Calculated properties

In experiments on bulk WO3 (monoclinic), the band gap is 2.6 eV (approximate value).
Task: estimate the PBE result for the (100) surface of tetragonal WO3 (space group P4/ncc) (8.0 Å film).
Answer: calculated Eg 1.85 eV

Q: What does PBEsol give for a neutral vacant germanium site in Ge3Si3N8 (space group P-6) (periodic cell with 28 atoms)?
A: The net magnetic moment of the simulation cell (spin only) is 3.975 μ_B.

Task: estimate the SevenNet-0 (machine-learned potential) result for the hafnium zirconium molybdenum nitride Hf3ZrMo2N6 (space group R3).
Answer: elastic stiffness constant C44 73.44 GPa, VRH Poisson's ratio 0.329, speed of sound (longitudinal, polycrystalline) 5.807 km s⁻¹, transverse elastic wave velocity in the polycrystal 2.934 km s⁻¹ and θD from elastic constants 436.8 K

Task: estimate the RPBE result for In3Al3SbAs4P (space group Cm).
Answer: orientationally averaged effective hole mass (harmonic average) 0.133 m_0 and formation energy referenced to the Cm phases of In6SbAs4P and Al6SbAs4P 4.409 meV/atom

Measurements on KBiO3 (phase not stated) find a band gap of 2.04 eV.
Task: estimate the HSE06@PBE result for KBiO3 (space group R-3c).
Answer: calculated Eg 0.46 eV

In the lab, GaLaO3 (Pnma) shows a band gap of 4.4 eV.
Task: estimate the LDA result for rhombohedral GaLaO3.
Answer: calculated Eg 3.68 eV

Q: What does PBEsol give for Mg2SiGeP4 (space group I-4)?
A: The orientationally averaged effective hole mass (harmonic average) is 0.335 m_0, the G_VRH is 31.10 GPa, the Young's modulus E in the Hill approximation is 81.58 GPa, the maximum phonon frequency at Γ (simulation cell) is 468.8 1/cm, the formation energy referenced to the I-42d phases of MgSiP2 and MgGeP2 is -0.447 meV/atom and the VRH Poisson's ratio is 0.312.

Task: estimate the PBEsol result for the CoRuSi2Sb2 (11-20) surface (space group R3m) (6.2-Å-thick slab).
Answer: surface energy γ 0.73 J/m2